Computed values

[r2SCAN] InNbO4 [P2/c]: E_form = -2.51 eV atom⁻¹
[r2SCAN] zinc telluride (ZnTe): E_form = -0.57 eV atom⁻¹; vs measured: formation enthalpy = -30 kcal/mol (298 K)
[HSE06, corrected for spin-orbit coupling] ottemannite tin sesquisulfide: E_form = -0.42 eV atom⁻¹; vs measured: formation enthalpy = -254.5 kJ/mol (powder, 298 K, Knudsen effusion mass loss)
[LDA] orthorhombic terbium manganite: E_form = -2.92 eV atom⁻¹
[r2SCAN] antifluorite K2O [Fm-3m]: E_form = -1.18 eV atom⁻¹; vs measured: formation enthalpy = -361.5 kJ/mol (298 K)
[PBEsol] Heusler Mn2VGa: E_form = -0.22 eV atom⁻¹
[vdW-DF-cx] δ-yttrium dihydride: E_form = -0.77 eV atom⁻¹; vs measured: formation enthalpy = -226 kJ/mol, or -0.781 eV/atom (from hydrogen-saturated metal and H2 gas, van't Hoff plot)
[PBEsol] BaZnOS [Cmcm]: E_form = -1.87 eV atom⁻¹
[revPBE] C15 CaAl2 [Fd-3m]: E_form = -0.31 eV atom⁻¹; vs measured: formation enthalpy = -100 kJ/mol
[HSE06+D3] monoclinic potassium chlorate [P21/m]: E_form = -0.80 eV atom⁻¹; vs measured: formation enthalpy = -397.7 kJ/mol (298.15 K, National Bureau of Standards evaluation of thermochemical measurements)
[B3LYP] Na2CdGe2S6 [Cc]: E_form = -0.81 eV atom⁻¹
[MS2] Ba2GaSe4 [P21/c]: E_form = -1.56 eV atom⁻¹
[rVV10] LaCu2 [P6/mmm]: E_form = -0.26 eV atom⁻¹
[MS2] tetragonal tin monoxide: E_form = -1.31 eV atom⁻¹; vs measured: formation enthalpy = -285.8 kJ/mol, or -1.481 eV/atom (romarchite)
[optB86b-vdW] cadmium orthosilicate (Cd2SiO4) [Fddd]: E_form = -1.96 eV atom⁻¹
[RPA] cubic Laves phase ScNi2, at the r²SCAN equilibrium geometry: E_form = -0.48 eV atom⁻¹; vs measured: formation enthalpy = -129 kJ/mol (give or take 0.024, by direct synthesis calorimetry)